First-principles data

With r2SCAN meta-GGA, we obtain for Hf2Ga2Al (C2/m) a volume of 17.7 Å³/atom.
Calculations on Pb2NaSbBr8 (P2/m) with r²SCAN+rVV10 yield a volume of 33.9 Å³/atom.
With r2SCAN meta-GGA, we obtain for PdIrLa4 (P2_1/m) a volume of 29.9 Å³/atom.
With r²SCAN+U, we obtain for TiGa2CoO6 (R3) a volume of 10.0 Å³/atom.
With r²SCAN+rVV10, we obtain for C7H9NO6S (P-1) a volume of 9.2 Å³/atom. In experiments on it, the volume is 9.66 Å³/atom (293 K, diffraction).
Calculations on CrLiF4 (P2_1/c) with r²SCAN+U yield a volume of 10.5 Å³/atom.
With r2SCAN meta-GGA, we obtain for RhNbP2 (Pnma) a volume of 14.6 Å³/atom.
With r2SCAN meta-GGA, we obtain for Co4HoB4 (P4_2/nmc) a volume of 9.5 Å³/atom.
With r²SCAN+rVV10, we obtain for Al4MnCdSe8 (P-4) a volume of 25.1 Å³/atom.
Calculations on BaAg3Ge (I4mm) with r2SCAN meta-GGA yield a volume of 23.9 Å³/atom.
Calculations on Sn3Ag2Se8 (C2/m) with r²SCAN+rVV10 yield a volume of 25.6 Å³/atom.
With r2SCAN meta-GGA, we obtain for Cr2MnGa (Imm2) a volume of 14.1 Å³/atom.
With r2SCAN meta-GGA, we obtain for SmCo2Si2 (I4/mmm) a volume of 14.9 Å³/atom.
Calculations on OsAgCl2F6 (Cmmm) with r²SCAN+rVV10 yield a volume of 19.1 Å³/atom.
Calculations on SnSiF6 (Fm-3m) with r2SCAN meta-GGA yield a volume of 17.1 Å³/atom.
With r2SCAN meta-GGA, we obtain for Sn4Pt3NiSr2 (P-4m2) a volume of 22.7 Å³/atom.
With r2SCAN meta-GGA, we obtain for Ga3NiLa2 (Fmmm) a volume of 22.9 Å³/atom.
With r²SCAN+rVV10, we obtain for Pd2KSb2 (C2/m) a volume of 24.4 Å³/atom.
With r2SCAN meta-GGA, we obtain for La3Mg2In3 (Immm) a volume of 28.1 Å³/atom.
With r2SCAN meta-GGA, we obtain for Au2CuSr2 (C2/m) a volume of 26.1 Å³/atom.
Calculations on CrTa8 (I4/mmm) with r2SCAN meta-GGA yield a volume of 17.5 Å³/atom.
With r²SCAN+U, we obtain for MoLi2Na2O4 (P-1) a volume of 11.4 Å³/atom.
With r²SCAN+rVV10, we obtain for Ba4AsSBr2 (P2/m) a volume of 35.6 Å³/atom.
With r2SCAN meta-GGA, we obtain for La2ZrNi9 (R-3m) a volume of 14.3 Å³/atom.
Calculations on Cs3Pm2AcTe6 (C2/m) with r²SCAN+rVV10 yield a volume of 42.3 Å³/atom.
Calculations on C8H8N6O12 (P-1) with r²SCAN+rVV10 yield a volume of 10.6 Å³/atom.
Calculations on Ti10Si7 (P-31m) with r2SCAN meta-GGA yield a volume of 15.2 Å³/atom.
With r²SCAN+U, we obtain for CuRu2O6 (P42/mnm) a volume of 10.3 Å³/atom.
With r2SCAN meta-GGA, we obtain for Cs2AgZnS5C5N5 (Pmn2_1) a volume of 22.7 Å³/atom. As measured, it has a volume of 22.55 Å³/atom (293 K, diffraction).
With r2SCAN meta-GGA, we obtain for YPd4Au8 (I4/mmm) a volume of 18.1 Å³/atom.
Calculations on BiHgBaRb (F-43m) with r²SCAN+rVV10 yield a volume of 37.9 Å³/atom.
With r²SCAN+rVV10, we obtain for K2AsH (Cmcm) a volume of 30.7 Å³/atom.